C₆GeSi₅ (space group P31m), (101̄0) in-plane biaxial strain of -0.5% by GW (G₀W₀@PBE) => calculated direct band gap 3.156 eV
AuNaTe₄ (space group P2/c), pressurized to 8 GPa by r2SCAN => largest Te–ligand distance in the first coordination shell 2.759 angstrom, (V − V0)/V0 -21.44 %
NbF5 (space group I4/m) by r²SCAN+D3(BJ) (remark: doubtful) => volume 13.7 Å³ per atom; vs lab value: NbF5 (C2/m): volume = 14.72 Å³/atom (diffraction)
Nb₂W (space group Fmmm) by PBE => DOS near EF (about ±0.2 eV) 0.892 states/eV per atom, Fermi-surface average of vF 5.782 10⁵ m/s
Ga2Al2GeO8 (space group C2/m) by PBEsol => smallest first-neighbour distance of germanium 1.846 angstrom, largest Ge–ligand distance in the first coordination shell 1.945 angstrom
Cs2AuGaI6 (space group P4/mmm) by PBE => volume 40.7 Å³ per atom
PdNi2Si3 (space group P4mm) by MACE-MPA-0 (machine-learned potential) => elastic stiffness constant C44 75.56 GPa
NBT (space group C2/m), (100) in-plane biaxial strain of -2% by r2SCAN => total energy per atom referenced to zero strain 6.259 meV atom⁻¹, average in-plane normal stress (+ tensile, − compressive) -3.136 GPa
Cs2YAgF6 (space group Fm-3m), +3% biaxial strain in the (110) plane by AM05 => conduction-band effective mass 0.58 m_e
Al₂InN₄Y (space group P4/mmm) by r2SCAN => conduction-band effective mass 0.19 m_e
tin(IV) selenide (space group P3̄m1), keeping the SnS₂ lattice by PBE+D3 (remark: doubtful: the gap is so narrow that the bands may be crossed or inverted) => calculated VBM–CBM gap 0.10 eV; vs lab value: unstrained SnSe2 (CdI2 type, P-3m1): band gap = 1.03 eV (single crystal, 77 K, indirect, forbidden transitions, phonon energy ignored, optical absorption edge)
GeNa₂O₄Pt (space group P3̄m1) by PBEsol => density ρ 5.540 g/cm3, average nearest-neighbor distance ⟨dNN⟩ 2.110 angstrom, cell length a 3.196 angstrom, cell length c 12.80 angstrom, ⟨d⟩ from the Pt site to its 6 NNs 2.081 angstrom